Calculated properties

Crystal; Space group; Theory; Result; measured
Ba2Mn2SbPF2; P4mm, #99; hybrid DFT (HSE06); theoretical minimum direct energy gap 1.32 eV; -
ordered Na0.5Li2.5Sb; R-3m, #166; DFT (r2SCAN); theoretical minimum direct energy gap 1.85 eV; -
Na3Sc(BO3)2; P-3m1, #164; hybrid DFT (HSE06); theoretical minimum direct energy gap 4.57 eV; -
Ag2CdGeO4; Pmn21, #31; r2SCAN+rVV10; theoretical minimum direct energy gap 0.36 eV; -
Cs2Li6SeS3; Cm; hybrid DFT (HSE06); theoretical minimum direct energy gap 4.08 eV; -
ZnCrF8; R-3; hybrid DFT (HSE06); theoretical minimum direct energy gap 1.47 eV; -
Li6V9O8(PO4)4; P-3m1, #164; r2SCAN+U; theoretical minimum direct energy gap 0.33 eV; -
GaAlO3; R-3; hybrid DFT (HSE06); "theoretical minimum direct energy gap 6.22 eV; crystal density 5.32 g/cm3; signed distance to the hull of all other phases (positive above) 18 meV/atom"; GaAlO3 (alloy, R-3c): band gap 6.45 eV (film, XPS energy-loss onset)
tin(II) monofluorophosphate; P1, #1; DFT (r2SCAN); theoretical minimum direct energy gap 4.18 eV; -
C2H; P-3m1, #164; DFT (LDA); theoretical minimum direct energy gap 3.25 eV; -
HgPb2P2; P-3m1, #164; hybrid DFT (HSE06); theoretical minimum direct energy gap 1.39 eV; -
KIr(SO4)2; C2/m, #12; hybrid DFT (HSE06); "theoretical minimum direct energy gap 3.73 eV; theoretical electronic band gap Eg with SOC included 3.71 eV"; -